The (110) face of CoMnNiPd in Pmm2 (8.5 Å film) was studied in revPBE, where its net magnetization equals 1.63 μ_B/atom.
Within PW91, the (010) face of HfN2Zr in C2/m (8.1 Å film) is found to have a calculated bandgap energy of 0.00 eV.
Within revPBE, Ge2HfS2Zr in P4mm (remark: doubtful) is found to have an average DOS within approximately ±0.4 eV of the Fermi level of 0.193 states/eV per atom.
When the (110) surface of AlSb (F-43m) is measured, the ionisation energy is 5.22 eV ((110) face). Within WC, the (110) face of aluminum antimonide in F-43m (19.6 Å film) is found to have an ionisation energy of 4.86 eV.